DFT results

1. 4H-SiC in P6$_3$mc, no. 186, (10-10)-plane biaxial strain: -0.5%: r2SCAN meta-GGA wavenumber of the lowest-lying optical phonon at the Brillouin zone centre (negative if imaginary) 199.9 cm^-1, mean κ$_{lat}$ (T = 300 K) 424.9 W/(m K), κ$_L$ perpendicular to c at 300 K 453.7 W/(m K), phonon thermal conductivity along the c-axis at 300 K 367.3 W/(m K), average lattice thermal conductivity of the isotopically pure crystal at 300 K 480.9 W/(m K) [observed: SiC (4H, P63mc): thermal conductivity 4.9 W/(cm K) (very high purity, lightly n-type); unstrained SiC (4H, P63mc): thermal conductivity 471 W/(m K) (single crystal, in the basal plane, 300 K, semi-insulating), thermal conductivity 345 W/(m K) (single crystal, along c, 300 K, semi-insulating)]
2. Mg2ScAg in P4mm, on the lattice of Mg2ScCu: WC theoretical bandgap 0.0 eV
3. AgMnO$_2$ in P2/c, no. 13, keeping the NaMnO$_2$ lattice: DFT (PBEsol) mean nearest-neighbor separation 1.991 Å, mean bond length between the Ag site and its 6 nearest neighbours 2.411 Å
4. MgCdZn$_5$Se$_7$ in R3m, no. 160: MACE-MPA-0 (machine-learned potential) isotropic shear modulus μ (Hill approximation) 21.01 GPa, VRH Young's modulus 55.51 GPa, elastic modulus C$_{11}$ 86.06 GPa, elastic modulus C$_{12}$ 36.72 GPa, elastic modulus C$_{13}$ 30.61 GPa, elastic modulus C$_{33}$ 97.45 GPa
5. ZrTi$_2$B$_6$ in R-3m, no. 166: r2SCAN meta-GGA formation energy -1.1 eV/atom
6. thortveitite (Sc$_2$Si$_2$O$_7$), external pressure of 12 GPa: DFT (PBEsol) atomic volume 11 Å³ per atom [observed: Sc2Si2O7 (C2/m) at ambient pressure: volume 11.47 Å³/atom (diffraction)]
7. Rb$_2$ZrCl$_2$I$_4$ in C2/m, no. 12: rMS-RPBEl (remark: doubtful: it includes the strain energy of another functional's geometry) formation energy -1.4 eV/atom
8. VPd3 in Pm-3m, +2.4% biaxial strain in the (111) plane, other dimensions held: r2SCAN meta-GGA (remark: not the ground state) wavenumber of the lowest-lying optical phonon at the Brillouin zone centre (negative if imaginary) 112.3 cm^-1
9. ordered Sc$_{0.5}$Ga$_{0.5}$N in C2/m, no. 12: TASK theoretical bandgap 2.1 eV
10. KSeO$_2$H in P2$_1$/m, no. 11: r2SCAN meta-GGA static ε$_r$ 5
11. FrCs2ScF6 in I4/m: DFT (PBEsol) static ε$_r$ 11
12. NiRh$_2$ in I4/mmm, no. 139: PET-OMat-S (machine-learned potential) atomic volume 13 Å³ per atom
13. In2GaAlP3Sb in Cm, +2% biaxial strain in the (001) plane: HSE06 hybrid DFT theoretical bandgap 1.0 eV
14. MnRhPtSn in F-43m: HSE06 hybrid DFT (remark: without LO-TO splitting) highest phonon wavenumber at q = 0 (without LO–TO splitting) 203 cm^-1
15. NbSiC$_2$ in P6$_3$mc, no. 186: SevenNet-l3i5 (machine-learned potential) elastic modulus C$_{44}$ 33.46 GPa, ν$_{VRH}$ 0.350, longitudinal sound velocity v$_l$ (polycrystalline) 7.295 km s⁻¹, shear sound speed (polycrystalline) 3.501 km s⁻¹, Debye temperature from elastic wave velocities 506.1 K
16. ZrAuAl in Amm2, no. 38: r2SCAN meta-GGA atomic volume 18 Å³ per atom